Simulation summary

- Nd(C₄H₁₀O₄)Cl₃·6H₂O [P1̄]: the Bethe-Salpeter equation for an X-ray absorption spectrum (on r2SCAN's bands) (remark: at one of O's 10 sites) O K-edge XANES first-peak cross section (BSE) 0.61 Mb
- Cu3TiS4 [P-43m]: r2SCAN meta-GGA bulk modulus B0 39 GPa
- Al₂NbTiGe₂ [Amm2]: r2SCAN meta-GGA bulk modulus B0 129 GPa
- Cu₃KP₃O₈F₆ [C2/c]: r2SCAN+U+rVV10 volume per atom 12.6 A^3/atom [expt.: volume 12.78 Å³/atom (120 K, diffraction)]
- EuNa₂GeS₄ [I4̄2m]: r2SCAN meta-GGA volume per atom 23.7 A^3/atom
- Y₂CaTe₄ [P2/m], temperature: 300, mass of: Ca, mass: 127.6: Boltzmann equation in the hybrid HSE06, with Ca's mass set to 127.6 relative coherence contribution to the lattice thermal conductivity at room temperature (BTE, HSE06, mass of one element modified) 3.87 %, relative contribution of four-phonon processes to the scattering of heat-carrying modes at room temperature, from the HSE06 Boltzmann transport equation with the atomic mass of one element modified 7.4 %, 50% heat accumulation mean free path Λ50 at room temperature from the Boltzmann transport equation (HSE06, mass substitution on one element) 18.0 nm, a-axis phonon thermal conductivity κph at room temperature from HSE06 Boltzmann transport with one element's mass artificially changed 2.82 W/(m K), BTE-calculated LTC along the b axis at room temperature using the HSE06 hybrid functional with one element assigned a different mass 3.14 W/(m K), lattice thermal conductivity along the c axis at room temperature (BTE, HSE06) with the atomic mass of one element altered 2.12 W/(m K)
- Sc₅As₂ [C2/c]: a learned potential, harmonic, on a structure that the potential relaxed and DFT didn't lowest zone-center optical phonon frequency (MLIP, imaginary shown as negative) 63 cm⁻¹, MLIP highest zone-center phonon frequency without the non-analytical correction 294 cm⁻¹, lowest vibrational wavenumber among modes that double the unit cell (machine-learned force field, negative when imaginary) -7 cm⁻¹, maximum phonon frequency (machine-learning potential) 300 cm⁻¹
- Y₂TeSe₂ [Immm], temperature: 300: Boltzmann equation in PBEsol average lattice thermal conductivity at room temperature from the Boltzmann transport equation (PBEsol) 3.36 W/(m K), smallest principal value of the PBEsol BTE lattice thermal conductivity tensor at room temperature 1.74 W/(m K), PBEsol-BTE phonon thermal conductivity anisotropy factor (maximum/minimum) at room temperature 2.61, mean relative phonon linewidth at room temperature (BTE, PBEsol) 4.60 %, κC/(κP + κC) at room temperature (PBEsol phonon BTE) 3.36 %
- AgMg2GaS4 [I-42m], (102) surface: r2SCAN+rVV10 E_vac − E_VBM 5.88 eV
- ordered Hf₀.₅Zr₀.₅Mo [Fm3̄m]: r2SCAN meta-GGA shear modulus G 26 GPa, E-modulus 73 GPa
- TaNbW [Fmm2]: r2SCAN, from the optical spectrum free-carrier plasma energy 7.62 eV
- FeCo4Al [P3m1]: phonons alone in PBEsol, with the spins held in order, at 300 K phonon-limited electrical resistivity at room temperature 7.13 uOhm cm, phonon-limited electron MFP at room temperature 20.7 nm
- GaY₃Se₂ [C2/m], temperature: 300, grain: 20: r2SCAN meta-GGA (remark: without scattering by electrons; metallic, and in good metals electrons carry most of the heat; the lattice part leaves out scattering by electrons, so may be too high) r2SCAN Boltzmann-transport lattice thermal conductivity κl along the best-conducting direction at room temperature 13.19 W/(m K), isotropic average of the lattice thermal conductivity tensor at room temperature without isotopic disorder (phonon Boltzmann equation, r2SCAN meta-GGA) 12.50 W/(m K), lattice thermal conductivity κa at room temperature from r2SCAN BTE calculations 12.72 W/(m K), phonon thermal conductivity along b at room temperature from r²SCAN Boltzmann transport calculations 10.58 W/(m K), c-axis lattice thermal conductivity at room temperature from the Boltzmann transport equation with r2SCAN 12.94 W/(m K)
- MgAs₂ [I4₁22]: r2SCAN+rVV10 shear modulus G 20 GPa, E-modulus 52 GPa
- bismuth metasilicate [Cmc2₁]: r2SCAN meta-GGA shear modulus G 51 GPa, E-modulus 125 GPa
- Hf₃C₂O(0 0 1) slab [C2/m]: r2SCAN+rVV10 surface energy per unit area 2.33 J m⁻²
- Mg2ZnS3 [Cmc21]: r2SCAN+rVV10 heat of formation -1.41 eV/atom
- Y₂NaF₇ [R3̄m]: r2SCAN meta-GGA net magnetization 0.00 μB per atom
- Zn₂BaSb₂(0 1 0) slab [Pnma]: r2SCAN meta-GGA surface energy per unit area 0.51 J m⁻²
- WAl₂O₆ [P4₂/mnm]: r2SCAN meta-GGA r2SCAN Boltzmann-transport lattice thermal conductivity κl along the best-conducting direction at room temperature 14.56 W/(m K)
- Cd₂MgSe₂S(3 1 0) slab [Cmc2₁]: r2SCAN meta-GGA surface energy per unit area 0.41 J m⁻²
- Sc5Al3 [C2/m], (11-1) surface: r2SCAN meta-GGA vacuum work function 3.22 eV
- AlSiSe₃ [P3̄1m]: r2SCAN meta-GGA mass per unit volume 4.05 g cm⁻³, energy above the lowest-energy combination of other phases 15 meV/atom, cohesive energy 3.89 eV/atom
- Ir₂Mg(101̄0) slab [P6₃/mmc]: r2SCAN meta-GGA surface energy per unit area 1.99 J m⁻²